{"formula": "Y2RuCo", "sg": "Fm-3m, cubic", "case": "(1 1 0) slab, film thickness 9.4 Å", "xc": "SevenNet-l3i5 (machine-learned potential)", "surface formation energy [J m-2]": 0.9}
{"formula": "sulvanite-type copper vanadium telluride", "sg": "P-43m, cubic", "xc": "r2SCAN meta-GGA", "computed largest spacing between adjacent energy levels near the Fermi level [eV]": 0.751, "computed E_LUMO − E_HOMO [eV]": 0.751}
{"formula": "platinum(II) sulfate", "sg": "Cmcm, orthorhombic", "xc": "SevenNet-0 (machine-learned potential)", "remark": "doubtful: it relaxed to a cell whose proportions differ from the given one's by over 8%", "mean atomic volume [Å³/atom]": 13}
{"formula": "HfWMo2Si8", "sg": "Cmmm, orthorhombic", "case": "neutral interstitial C atom, 24-atom supercell", "xc": "r2SCAN meta-GGA", "DOS within ~0.4 eV of EF [states/eV per atom]": 0.261}
{"formula": "SnHgS2", "sg": "P-3m1, trigonal", "case": "(11-20) slab, film thickness 9.1 Å", "xc": "r2SCAN meta-GGA", "average nearest-neighbor distance [Å]": 2.657, "film thickness t from the outermost nuclear positions [Å]": 7.779, "smallest interatomic separation [Å]": 2.356}
{"formula": "Ca4Mg", "sg": "P-42_1c, tetragonal", "xc": "DFT (PBEsol)", "single-crystal elastic constant C33 [GPa]": 26.61, "single-crystal elastic constant C44 [GPa]": 4.94, "Poisson's ratio (Voigt–Reuss–Hill average)": 0.335, "longitudinal wave velocity of the polycrystalline aggregate [km/s]": 4.181, "aggregate shear-wave velocity VS [km/s]": 2.082, "Debye temperature from elastic constants [K]": 206.9}
{"formula": "Mg6In2N", "sg": "Fm-3m, cubic", "xc": "r2SCAN+D3(BJ)-ATM", "DOS within ~0.4 eV of EF [states/eV per atom]": 0.383}
{"formula": "LaH2I", "sg": "P-3m1, trigonal", "case": "nanosheet, thickness of 2 layers", "xc": "r2SCAN+D3(BJ)", "computed band gap Eg [eV]": 2.6}
{"formula": "wolframite nickel tungstate", "case": "(0 1 0) slab, film thickness 5.6 Å", "xc": "HSE06 hybrid DFT", "remark": "not the ground state", "surface formation energy [J m-2]": 0.8}
{"formula": "Ba3ZnN2O", "sg": "P4/mmm, tetragonal", "case": "As-for-N substitution, site fraction 1/8", "xc": "GW (G₀W₀@r2SCAN)", "computed largest spacing between adjacent energy levels near the Fermi level [eV]": 1.092, "computed E_LUMO − E_HOMO [eV]": 1.092}
{"formula": "NiSe", "sg": "P42/mnm", "xc": "DFT (PBEsol)", "mean atomic volume [Å³/atom]": 18, "measured": "NiSe (P63/mmc): volume = 15.51 Å³/atom (diffraction)"}
{"formula": "In4Ga3AlSb8", "sg": "Pm", "case": "Hg substituting for Ga (site 1 of 3), 1 in 6", "xc": "AM05", "remark": "doubtful: it includes the strain energy of another functional's geometry", "substitution energy [eV]": 0.5}
{"formula": "Cu3NbS2Te2", "sg": "Cmm2, orthorhombic", "case": "neutral Nb interstitial, 32-atom supercell", "xc": "r2SCAN meta-GGA", "maximum change in position of a host atom [Å]": 2.888}
{"formula": "YScGa2N4", "sg": "P2/m, monoclinic", "case": "neutral missing N atom (next to 3 Ga, 1 Sc and 2 Y), supercell size: 32 atoms, reference: pure elements", "xc": "r2SCAN meta-GGA", "remark": "doubtful", "E_form [eV]": 3.0}
{"formula": "MgPt8", "sg": "I4/mmm, tetragonal", "case": "Ni-for-Pt substitution (next to 1 Mg and 11 Pt), site fraction 1/24", "xc": "DFT (PBEsol)", "substitution energy [eV]": 0.2}
{"formula": "Y2AgNi3Ge4", "sg": "C222, orthorhombic", "case": "Si-for-Ge substitution (site 2 of 3), site fraction 1/12", "xc": "PET-OMat-S (machine-learned potential)", "substitution energy [eV]": -0.3}
{"formula": "MgV4S8", "sg": "F-43m, cubic", "case": "(0 0 1) slab, film thickness 4.9 Å", "xc": "PET-OMat-S+D3(BJ) (machine-learned potential)", "surface formation energy [J m-2]": 0.6}
{"formula": "RuPdAs", "sg": "F-43m", "case": "(110) surface, 8.1 Å film", "xc": "GAM", "work function φ [eV]": 4.5}
{"formula": "CaTi2WO8", "sg": "C2/m, monoclinic", "case": "(1 0 0) slab, film thickness 10.5 Å", "xc": "MGGAC", "computed minimum direct band gap [eV]": 2.485}
{"formula": "HfPt2S6", "sg": "R-3, rhombohedral", "case": "nanosheet, thickness of 2 layers", "xc": "r2SCAN+D3(BJ)", "electron band mass [m₀]": 0.88}
{"formula": "Ca4GeTe4S", "sg": "I4, tetragonal", "xc": "HSE06 hybrid DFT", "median optical excitation energy [eV]": 5.145, "ΔH_mix relative to Ca4GeS5 (I4) and Ca4GeTe5 (I4) [meV per atom]": 22.04}
{"formula": "LiMgCl2Br", "sg": "P21/m", "case": "(010) surface, 11.3 Å film", "xc": "HSE06 hybrid DFT", "ionisation energy [eV]": 7.9}
{"formula": "barium thioaluminate", "sg": "P4/nbm, tetragonal", "case": "(1 0 0) slab, film thickness 7.7 Å", "xc": "HSE06 hybrid DFT", "ionisation energy [eV]": 7.0}
{"formula": "Sc2AsPO6", "sg": "R3m, rhombohedral", "xc": "SOGGA11", "ΔEf [eV atom⁻¹]": -2.2}